| compound | space group | system | functional | result | measured |
|---|---|---|---|---|---|
| monoclinic Cs2MgSbI | Cc, monoclinic | - | LDA | a 10.68 angstrom; cell length b 15.32 angstrom; lattice constant c 7.185 angstrom; density 4.111 g/cm³; average nearest-neighbor distance ⟨d_NN⟩ 3.178 angstrom; mean Sb–neighbor distance (2 nearest neighbors) 2.708 angstrom | - |
| trigonal Al3AsSb2 | P3m1, trigonal | Sn at the Sb position (Sn_Sb) (site 3 of 4), substituted fraction x = 1/12 | PBEsol | a 4.220 angstrom; lattice constant c 21.08 angstrom; mean dopant–neighbour distance over the 4 closest atoms 2.622 angstrom; relative variation of the volume per atom -0.086 % | - |
| rhombohedral AlGaO3 | R3c, rhombohedral | - | LDA | a 4.850 angstrom; lattice constant c 13.09 angstrom; density 5.408 g/cm³; average nearest-neighbor distance ⟨d_NN⟩ 1.870 angstrom; separation of the closest pair of atoms 1.862 angstrom | - |
| cubic ordered Ta3Ge0.5Si0.5 | Pm-3, cubic | As at the Si position (As_Si), substituted fraction x = 1/4 | r²SCAN | a 5.132 angstrom; mean dopant–neighbour distance over the 12 closest atoms 2.891 angstrom; relative variation of the volume per atom 0.262 % | - |
| trigonal PtPd3Te4Se4 | P3m1, trigonal | - | PBE | a 3.953 angstrom; lattice constant c 20.26 angstrom | - |
| trigonal Nb2C | P-3m1, trigonal | - | PBEsol | a 3.108 angstrom; lattice constant c 4.947 angstrom; density 7.940 g/cm³; average nearest-neighbor distance ⟨d_NN⟩ 2.179 angstrom; separation of the closest pair of atoms 2.179 angstrom | a = 3.128, c = 4.974 Å (Mo2C type, pseudohexagonal), density 7.85 g/cm³ (Mo2C type, x-ray) |
| In | Fm-3m | Cd substituting for In, 1 in 27 | PBEsol | a 4.663 angstrom; mean dopant–neighbour distance over the 12 closest atoms 3.279 angstrom; relative variation of the volume per atom -0.357 % | - |
| SnSi3 | R-3m | In substituting for Sn, 1 in 8 | r²SCAN | a 4.030 angstrom; lattice constant c 40.08 angstrom; mean dopant–neighbour distance over the 4 closest atoms 2.544 angstrom; relative variation of the volume per atom -0.199 % | - |
| L21 NbRu2Al | - | - | LDA | a 6.091 angstrom; density 9.466 g/cm³; average nearest-neighbor distance ⟨d_NN⟩ 2.637 angstrom; separation of the closest pair of atoms 2.637 angstrom | a = 6.135 Å (diffraction) |
| Zr2NiP | P21/m | - | PBE | a 5.263 angstrom; cell length b 3.647 angstrom; lattice constant c 7.477 angstrom; density 6.718 g/cm³; average nearest-neighbor distance ⟨d_NN⟩ 2.504 angstrom; β (conventional cell) 110.4 ° | a = 5.264, b = 3.676, c = 7.293 Å (experimental cell quoted from ICSD 84826, on the paper's own axes) |
| cubic ordered CdSe0.75S0.25 | P-43m, cubic | - | PBEsol | a 6.025 angstrom | - |
| half-Heusler MnPtSb | - | - | PBEsol | a 6.141 angstrom; density 10.66 g/cm³; average nearest-neighbor distance ⟨d_NN⟩ 2.659 angstrom; separation of the closest pair of atoms 2.659 angstrom | a = 6.201 Å (C1b, slowly cooled from 850 C, ordered), density 10.38 g/cm³ (C1b, slowly cooled from 850 C, ordered) |